compound, symmetry, case, observed, theory, remark, magnetic moment per atom [Bohr magnetons per atom]
MnP, -, "slab model of the (100) surface, about 8 Å thick, with boron in place of the outermost phosphorus", -, PBE, -, 0.85
TiCrSe2(11-20) surface, "P-3m1, trigonal", t_film = 7.1 Å, -, PBEsol, -, 1.01
TaCo3(0001) surface, "R-3m, rhombohedral", t_film = 4.1 Å, -, PBEsol, -, 0.68
CoCu2, I4/mmm, "(001) surface, 11.2 Å film", -, PBE, -, 0.55
FeCoNi(1 0 0) surface, "Imm2, orthorhombic", t_film = 3.6 Å, -, LDA, doubtful, 1.69
CrSBr, Pmmn, "sheet, 1 layer", -, rev-vdW-DF2, -, 1.00
CrGe2Se3, "Immm, orthorhombic", -, -, WC, -, 0.67
IrNi2Au(1 1 0) surface, "Pmmm, orthorhombic", t_film = 4.3 Å, -, PBE, doubtful, 0.69
CdCl2-type CoCl2, -, "two-dimensional structure, 1 monolayer", -, LDA, -, 1.00
NiAg, -, "slab model of the (110) surface, thickness ≈ 8 Å", -, PBE, -, 0.19
perovskite CaMnO3(1 0 0) surface, "Pnma, orthorhombic", t_film = 8.0 Å, -, LDA, not the ground state, 0.60
FeRh, -, "slab model of the (110) surface, thickness ≈ 11 Å", -, PBE, -, 2.12
MoRu2IrO8, "Pm, monoclinic", -, -, LDA, -, 0.02
Co4Cu7Si, "P-43m, cubic", -, -, rev-vdW-DF2, -, 0.33
VNbN2(11-20) surface, "P-6m2, hexagonal", t_film = 8.5 Å, -, LDA, -, 0.11
L12 Pd3Fe, -, -, saturation moment per atom = 1.147 μB (experimental moment per unit cell), r2SCAN, -, 1.10